Calculated properties

Within revPBE, Pb6O [P-31c, no. 163] (-3% biaxial strain in the (0001) plane) is found to have a density of states within about 0.4 eV of the Fermi level of 0.425 states/eV per atom.

Within LDA, Cd2ZnSe2Te [Immm, no. 71] (remark: doubtful: it includes the strain energy of another functional's geometry) is found to have a formation energy of -0.3 eV per atom.

MgZnPI [P3m1] (-0.8% biaxial strain in the (0001) plane) was studied in AM05 (remark: without LO-TO splitting), where its highest zone-center phonon equals 416 cm⁻¹.

Mn2ZrTiO6 [R3, no. 146] (+1.2% biaxial strain in the (0001) plane) was studied in PBEsol (remark: not the ground state), where its largest spin moment on one atom equals 3.972 μB, its energy relative to the unstrained cell equals 2.936 meV/atom and its mean in-plane stress, positive in tension equals 3.532 GPa.

tetragonal CsO2 [I4/mmm, no. 139] was studied in AM05, where its density of states within about 0.2 eV of the Fermi level equals 2.303 states/eV per atom and its mean Fermi velocity equals 0.928 10⁵ m/s.

Within PBEsol, LiCl [P6_3mc, no. 186] (-1.6% biaxial strain in the (0001) plane) is found to have a lattice constant a of 3.820 Å, a lattice constant c of 6.273 Å, a density of 1.776 g/cm³, a mean distance to the nearest neighbour of 2.340 Å, a shortest distance from Li to its first shell of neighbours of 2.340 Å and a longest distance from Li to its first shell of neighbours of 2.355 Å. As measured, LiCl (P63mc) has a = 3.852, c = 6.118 Å (film, 223 K, powder X-ray diffraction). As measured, unstrained LiCl (Fm-3m) has a density of 2.07 g/cm³ (theoretical density).

Within PET-MAD-S 1.6 (machine-learned potential), Zn7S4Se3 [R3m, no. 160] (R3m order with 43% unlike pairs) is found to have an energy relative to the R3m order with 29% unlike pairs of 0.610 meV/atom.

Within LAK, beta-Mg3As2 [P-3m1, no. 164] is found to have a shear modulus (Hill average) of 23.14 GPa, a Young's modulus (Hill average) of 61.28 GPa, an elastic constant C11 of 110.6 GPa, an elastic constant C12 of 49.58 GPa and an elastic constant C13 of 24.83 GPa.

Gd2IrGa3 [P6_3/mmc, no. 194] was studied in PBE+U, where its lattice constant a equals 5.571 Å and its lattice constant c equals 8.653 Å.

Within LDA, Ru2NiCu [R3m, no. 160] is found to have a density of states within about 0.2 eV of the Fermi level of 1.122 states/eV per atom and a mean Fermi velocity of 3.346 10⁵ m/s.

Within PBEsol, TiNbAlC [P-3m1, no. 164] (-0.75% biaxial strain in the (0001) plane) is found to have a volume of 14 Å³ per atom.

FePdNiPt [P4/mmm, no. 123] (-1.2% biaxial strain in the (001) plane) was studied in MACE-MPA-0 (machine-learned potential), where its energy relative to the unstrained cell equals 3.201 meV/atom and its mean in-plane stress, positive in tension equals -3.189 GPa.

Within PBEsol, CoAgCu [Imm2, no. 44] is found to have a volume of 13 Å³ per atom.

InGa2AlO6 [R3, no. 146] (-1.2% biaxial strain in the (0001) plane) was studied in PBEsol, where its strain normal to the (0001) plane equals 0.938 %.

HfZr2Ni3Al3 [Amm2, no. 38] (+4.5% biaxial strain in the (001) plane) was studied in PBE, where its longest distance from Hf to its first shell of neighbours equals 3.054 Å and its strain normal to the (001) plane equals -3.954 %.

Li3OCl [Pm-3m, no. 221] (+2.25% biaxial strain in the (111) plane, other dimensions held) was studied in r2SCAN, where its energy relative to the unstrained cell equals 4.880 meV/atom and its mean in-plane stress, positive in tension equals 2.977 GPa.

AgLaO2 [R-3m, no. 166] was studied in HSE06@PBE, where its theoretical smallest direct gap equals 4.472 eV.

Within PBEsol, HgZnTe2 [R3m, no. 160] (+2.4% biaxial strain in the (0001) plane, other dimensions held) is found to have a mean distance to the nearest neighbour of 2.716 Å, a shortest distance from Te to its first shell of neighbours of 2.650 Å and a longest distance from Te to its first shell of neighbours of 2.832 Å.

Within r2SCAN+rVV10, NiPtF6 [R-3] is found to have a largest spin moment on one atom of 1.706 μB.

RbTlBi2O4 [C2, no. 5] was studied in PBE, where its electron effective mass equals 0.60 electron masses.

ZrTiSi2 [Pmm2, no. 25] was studied in LDA, where its transverse speed of sound in a polycrystal equals 2.957 km/s and its elastic Debye temperature equals 396.9 K.

SrPbHf2O6 [P4/mmm] was studied in SevenNet-0 (machine-learned potential), where its bulk modulus equals 167 GPa.

AlB2Sb3 [Fmm2, no. 42] was studied in LDA, where its formation energy equals 0.8 eV per atom.

Within PBE, Cs3KAg2Sb2 [Pm, no. 6] (-1.5% biaxial strain in the (001) plane) is found to have a volume of 41 Å³ per atom.